Calculated properties

Sc4YN5 (R-3m) by SevenNet-l3i5+D3(BJ) (machine-learned potential) => elastic constant C44 140.9 GPa, Poisson's ratio (Hill average) 0.211, longitudinal speed of sound in a polycrystal 8.881 km/s, transverse speed of sound in a polycrystal 5.373 km/s, elastic Debye temperature 776.4 K
GeTa4C4Sn (P3m1) by MACE-MPA-0 (machine-learned potential) => elastic constant C44 25.60 GPa, Poisson's ratio (Hill average) 0.409, longitudinal speed of sound in a polycrystal 3.956 km/s, transverse speed of sound in a polycrystal 1.551 km/s, elastic Debye temperature 209.3 K
HfZrTiN3 (P-6m2) by PET-OMAD-S (machine-learned potential) => elastic constant C44 120.1 GPa, Poisson's ratio (Hill average) 0.254, longitudinal speed of sound in a polycrystal 6.857 km/s, transverse speed of sound in a polycrystal 3.937 km/s, elastic Debye temperature 588.8 K
CSi7 (I-42m) by PET-MAD-S 1.6 (machine-learned potential) => elastic constant C44 89.30 GPa, Poisson's ratio (Hill average) 0.225, Vickers hardness (empirical estimate) 10.90 GPa, longitudinal speed of sound in a polycrystal 8.973 km/s, transverse speed of sound in a polycrystal 5.344 km/s, elastic Debye temperature 683.3 K
MgAlSi (P4/nmm) by SevenNet-l3i5 (machine-learned potential) => elastic constant C44 2.29 GPa, Poisson's ratio (Hill average) 0.454
bcc tantalum metal by PBE+rVV10L => elastic constant C44 79.39 GPa; vs experiment: C44 81.8 GPa (single crystal, 298 K, adiabatic)
Ga2AlSbAs2 (P3m1) by PBEsol => elastic constant C44 31.40 GPa, Poisson's ratio (Hill average) 0.264, Vickers hardness (empirical estimate) 5.175 GPa, longitudinal speed of sound in a polycrystal 4.675 km/s, transverse speed of sound in a polycrystal 2.648 km/s, elastic Debye temperature 300.6 K
Hf3Zr2S10 (P-3m1) by MACE-MPA-0+D3(BJ) (machine-learned potential) => elastic constant C44 7.29 GPa
Zn6S5Te (P3m1) by PBEsol => elastic constant C44 26.18 GPa, Poisson's ratio (Hill average) 0.308, longitudinal speed of sound in a polycrystal 4.992 km/s, transverse speed of sound in a polycrystal 2.627 km/s, elastic Debye temperature 319.2 K
Sc2ZnSiO6 (P-6m2) by MACE-MPA-0 (machine-learned potential) => elastic constant C44 53.39 GPa
rutile stannic oxide (P42/mnm), initially in the rutile phase by MACE-MPA-0 (machine-learned potential) => elastic constant C44 86.02 GPa; vs experiment: C44 103 GPa (single crystal, ultrasonic pulse superposition)
MoAl3 (I4/mmm) by MACE-MPA-0 (machine-learned potential) => elastic constant C44 113.1 GPa, Poisson's ratio (Hill average) 0.271
TaNb5CN5 (P3m1) by PET-OMAD-S (machine-learned potential) => elastic constant C44 186.7 GPa, Poisson's ratio (Hill average) 0.300, longitudinal speed of sound in a polycrystal 6.990 km/s, transverse speed of sound in a polycrystal 3.738 km/s, elastic Debye temperature 565.0 K
CdZnS2 (P-4m2), fixed CdZnSe2 cell by PET-MAD-S 1.6 (machine-learned potential) => elastic constant C44 30.57 GPa, Poisson's ratio (Hill average) 0.214, longitudinal speed of sound in a polycrystal 4.077 km/s, transverse speed of sound in a polycrystal 2.458 km/s, elastic Debye temperature 274.4 K
ZnMnS2 (R3m) by SevenNet-0 (machine-learned potential) (remark: not the ground state) => elastic constant C44 17.99 GPa, Poisson's ratio (Hill average) 0.355, longitudinal speed of sound in a polycrystal 5.025 km/s, transverse speed of sound in a polycrystal 2.385 km/s, elastic Debye temperature 288.8 K
PtNi3Cu2Al4 (P3m1) by PET-OMat-S (machine-learned potential) => elastic constant C44 40.70 GPa
Zr2FePd3 (R-3m) by PET-OMat-S (machine-learned potential) => elastic constant C44 46.25 GPa, Poisson's ratio (Hill average) 0.327, longitudinal speed of sound in a polycrystal 4.935 km/s, transverse speed of sound in a polycrystal 2.500 km/s, elastic Debye temperature 325.2 K
Ta2SiN (P4/mmm) by PET-OMat-S (machine-learned potential) => elastic constant C44 41.60 GPa, Poisson's ratio (Hill average) 0.354, longitudinal speed of sound in a polycrystal 5.316 km/s, transverse speed of sound in a polycrystal 2.527 km/s, elastic Debye temperature 350.8 K
wurtzite InAs (P63mc) by PET-MAD-S 1.6 (machine-learned potential) => elastic constant C44 22.56 GPa, Poisson's ratio (Hill average) 0.294, Vickers hardness (empirical estimate) 4.055 GPa, longitudinal speed of sound in a polycrystal 4.076 km/s, transverse speed of sound in a polycrystal 2.201 km/s, elastic Debye temperature 239.7 K; vs experiment: InAs (F-43m): Poisson's ratio 0.28 (polycrystal), Knoop hardness 3.8 GPa, longitudinal speed of sound 4.2 km/s, transverse speed of sound 2.35 km/s, Debye temperature 249 K (bulk value)
Ge3C (P-3m1) by PET-OMat-S (machine-learned potential) => elastic constant C44 41.11 GPa
La2FeTiO6 (P4/mmm) by CHGNet 0.3.0 (machine-learned potential) => elastic constant C44 49.37 GPa, Poisson's ratio (Hill average) 0.341, longitudinal speed of sound in a polycrystal 6.157 km/s, transverse speed of sound in a polycrystal 3.026 km/s, elastic Debye temperature 436.9 K
KSr2AsI2 (P-6m2) by PET-MAD-S 1.6 (machine-learned potential) => elastic constant C44 13.44 GPa, Poisson's ratio (Hill average) 0.287, longitudinal speed of sound in a polycrystal 3.099 km/s, transverse speed of sound in a polycrystal 1.694 km/s, elastic Debye temperature 167.2 K
Cd7ZnSe8 (P3m1) by PET-OMat-S (machine-learned potential) => elastic constant C44 14.38 GPa, Poisson's ratio (Hill average) 0.344, longitudinal speed of sound in a polycrystal 3.549 km/s, transverse speed of sound in a polycrystal 1.731 km/s, elastic Debye temperature 188.2 K
half-Heusler ScNiSb (F-43m) by r2SCAN => elastic constant C44 70.33 GPa, Poisson's ratio (Hill average) 0.234, longitudinal speed of sound in a polycrystal 5.633 km/s, transverse speed of sound in a polycrystal 3.320 km/s, elastic Debye temperature 412.1 K